Calculated properties

Calculations on monoclinic Na3Pr2TmSe6 (space group C2/m, No. 12) with r²SCAN+rVV10 yield an effective mass of electrons of 0.51 m0. With r2SCAN, we obtain for monoclinic SrAuO2 (space group C2/m, No. 12) a slope of Eg versus pressure of 0.8 meV/GPa, a computed slope of Eg versus the natural logarithm of volume of -0.07 eV, a computed direct-gap volume deformation potential aV of -1.54 eV and a bulk modulus of 91.5 GPa. Calculations on CaFeRhP2 (space group I-4m2) with r2SCAN yield an atomic volume of 15.5 Å3/atom. Calculations on monoclinic BiWSbO6 (space group C2, No. 5) with r2SCAN yield a Sb 5s orbital occupancy per atom of 1.6, an antimony 5s band centre (filled states only, valence band top at zero) of -5.56 eV, a Sb 5p orbital occupancy per atom of 1.5, an antimony 5p band centre (filled states only, valence band top at zero) of -3.36 eV, an O 2p orbital occupancy per atom of 4.9 and an oxygen 2p band centre (filled states only, valence band top at zero) of -3.08 eV. Calculations on tetragonal K4CaUSi4O14 (space group P-4n2, No. 118) with r2SCAN yield an E above hull of 0.0 meV atom⁻¹, an atomisation energy per atom of 5.83 eV per atom, a ρ of 3.48 g cm⁻³ and a formation energy per atom including spin-orbit coupling of -2.951 eV per atom. With r2SCAN, we obtain for SrGaSi (space group P-6m2) a mean Bader charge on strontium atoms of 1.34 e, a mean Bader charge on gallium atoms of -0.48 e and a mean Bader charge on silicon atoms of -0.86 e. Calculations on orthorhombic YNiPd (space group Imma, No. 74) with r2SCAN yield a zz component of the Y electric-field-gradient tensor in its principal axis system of 0.57 ×10²¹ V/m², an Y-site field-gradient asymmetry parameter of 0.81, a zz component of the Ni electric-field-gradient tensor in its principal axis system of -3.71 ×10²¹ V/m², a Ni-site field-gradient asymmetry parameter of 0.55, an abs(CQ) for Ni of 14.6 MHz and a frequency of the uppermost Ni NQR line of 7.64 MHz. With r²SCAN+rVV10, we obtain for Ba3WN3 (space group P63/m) an electron population outside the atomic regions per formula unit of 0.20. With r²SCAN+rVV10, we obtain for trigonal PbThI6 (space group P-31c, No. 163) a zz component of the I electric-field-gradient tensor in its principal axis system of 22.4 ×10²¹ V/m², an I-site field-gradient asymmetry parameter of 0.46, an abs(CQ) for I of 373 MHz and a frequency of the uppermost I NQR line of 108 MHz. Calculations on cubic La4As3 (space group I-43d, No. 220) with r²SCAN+rVV10 yield an Im ε_inter at ħω = 3 eV of 9.5 and an Im ε_inter at ħω = 5 eV of 9.5. With r2SCAN, we obtain for monoclinic Ba3Au4Ge2 (space group C2/m, No. 12) an unscreened Drude ħω_p of 2.47 eV, a smallest principal Drude plasma energy ħω_p of 0.86 eV, a lowest plasmon energy of 8.42 eV, a plasmonic quality factor −ε1/ε2 at 633 nm of 0.28, an opaque-surface solar absorptance α_sol of 46 % and a T_vis of a 10 nm film of 40 %. Calculations on LaIrGeP (space group P4/nmm) with r2SCAN yield an abs(CQ) for Ge of 10.5 MHz, a frequency of the uppermost Ge NQR line of 1.76 MHz, a zz component of the P electric-field-gradient tensor in its principal axis system of 5.63 ×10²¹ V/m² and a P-site field-gradient asymmetry parameter of 0.00. Calculations on orthorhombic Cu3Zn5 (space group Cmmm, No. 65) with r2SCAN yield a mean Bader charge on copper atoms of -0.19 e and a mean Bader charge on zinc atoms of 0.11 e. With HSE06, we obtain for triclinic C14H10N6 (space group P-1, No. 2) a computed minimum vertical gap between the valence and conduction bands of 4.19 eV and a computed fundamental gap including spin–orbit effects of 4.12 eV. Calculations on monoclinic Ca2Zn3In (space group Cm, No. 8) with r2SCAN yield a 44 component of the elastic stiffness tensor in Voigt notation of 32.9 GPa, a 55 component of the elastic stiffness tensor in Voigt notation of 28.7 GPa, a 66 component of the elastic stiffness tensor in Voigt notation of 31.6 GPa, a 15 component of the elastic stiffness tensor in Voigt notation of -0.4 GPa, a 25 component of the elastic stiffness tensor in Voigt notation of 11.6 GPa and a 35 component of the elastic stiffness tensor in Voigt notation of -2.5 GPa. With r²SCAN+rVV10, we obtain for C6H4N2O2S3 (space group P21/c) an E(VB) − E(VB−1) of 0.00 eV. With r²SCAN+rVV10, we obtain for rhombohedral Sr2CaZn2Ge2 (space group R-3m, No. 166) a 11 component of the elastic stiffness tensor in Voigt notation of 110 GPa, a 12 component of the elastic stiffness tensor in Voigt notation of 19.1 GPa, a 13 component of the elastic stiffness tensor in Voigt notation of 13.9 GPa, a 33 component of the elastic stiffness tensor in Voigt notation of 55.6 GPa, a 44 component of the elastic stiffness tensor in Voigt notation of 11.9 GPa and a 14 component of the elastic stiffness tensor in Voigt notation of 2.2 GPa. Calculations on orthorhombic SrMg2VF8 (space group Cmmm, No. 65) with r²SCAN+U yield an atomic volume of 13.2 Å3/atom. Calculations on post-aragonite SrCO3 (space group Pmmn) with r2SCAN yield an effective mass of electrons of 2.80 m0. Calculations on K2Ac2RhO7 (space group R-3c) with r2SCAN yield an average QTAIM atomic volume of K of 18.2 Å^3, an average QTAIM atomic volume of Rh of 9.3 Å^3, an average QTAIM atomic volume of Ac of 20.8 Å^3 and an average QTAIM atomic volume of O of 14.2 Å^3. With r2SCAN, we obtain for tetragonal SrCuZn6 (space group P4/mmm, No. 123) a g(EF) of 0.41 per eV per atom. Calculations on monoclinic chromium difluoride (space group P2_1/c, No. 14) with HSE06 yield a largest unsigned sphere-projected magnetic moment among chromium sites of 3.13 Bohr magnetons. Experiment gives it an ordered moment of 3.6 μB (for Cr, give or take 0.2, at 1.9 K, by neutron diffraction, on a powder). With r²SCAN+rVV10, we obtain for monoclinic Po2Se3 (space group C2/m, No. 12) an abs. cross section per particle volume (small sphere in water, 400–700 nm) of 8.6 μm²/μm³ and an abs. cross section per particle volume (small sphere in water, 700–1350 nm) of 3.0 μm²/μm³. With r²SCAN+U, we obtain for trigonal CoPtAsO6 (space group P-31c, No. 163) a slope of ln(magnetic moment) vs. ln(volume) of 0.00 and a bulk modulus of 149 GPa.